Computed values

When B1 CdS is calculated with PBEsol (remark: doubtful: the gap is so narrow that the bands may be crossed or inverted), the calculated Eg is 0.09 eV. In the lab, CdS (P63mc) shows a band gap of 2.42 eV. When CuInAl2Ga2O8 (Imm2, No. 44) is calculated with HSE06, the calculated Eg is 1.27 eV. We ran HSE06 on Cu3Rh4Ge2 (P-3m1, No. 164) and found that its calculated Eg is 0.00 eV. When ordered In0.5Al0.5GaO3 (Cm, No. 8) is calculated with evGW0@PBEsol, the calculated Eg is 4.42 eV. We ran HSE12 on W2MnRu (Fm-3m, No. 225) (remark: doubtful: the cell isn't fully relaxed) and found that its calculated Eg is 0.00 eV. When FeB-type MnB (Pnma, No. 62) (ε_biax = -1% in the (100) plane) is calculated with HSE06, the calculated Eg is 0.00 eV. When unstrained MnB (Pnma) is measured, the band gap is 0 eV (a metal, no gap). When KInO2 (P6_3/mmc, No. 194) (at the lattice parameters of KRhO2) is calculated with HLE16, the calculated Eg is 4.16 eV. We ran HSE06 on Mg2WAu3 (P4/mmm) and found that its calculated Eg is 0.00 eV. When ordered GaP0.6Sb0.4 (I-4m2, No. 119) is calculated with HSE06, the calculated Eg is 1.04 eV. We ran r2SCAN+rVV10+SOC on ordered Ba0.5Sr0.5Ge2As2 (P2/m, No. 10) and found that its calculated Eg is 0.00 eV. When Tl2WO4 (I-42m, No. 121) is calculated with HSE12, the calculated Eg is 3.69 eV. We ran HSE06 on ordered Mg0.5Cd0.5SiSb0.5P1.5 (P1, No. 1) and found that its calculated Eg is 1.66 eV. When Al2NP (Pmn21) (-1.5% biaxial strain in the (001) plane) is calculated with HSE06, the calculated Eg is 1.08 eV. We ran HSE06 on W2CSi (Pmc2_1, No. 26) (at the lattice parameters of Ti2CSi) and found that its calculated Eg is 0.00 eV. When ordered Cd0.5Zn0.5Se (P3m1, No. 156) is calculated with HSE06, the calculated Eg is 1.68 eV. In the lab, Cd0.5Zn0.5Se (alloy, F-43m) shows a band gap of 2.1 eV (experimental value quoted from Adachi's 2009 compilation). When BeZn2HgTe4 (P-42m) is calculated with DD-PBE0+SOC, the calculated Eg is 1.28 eV.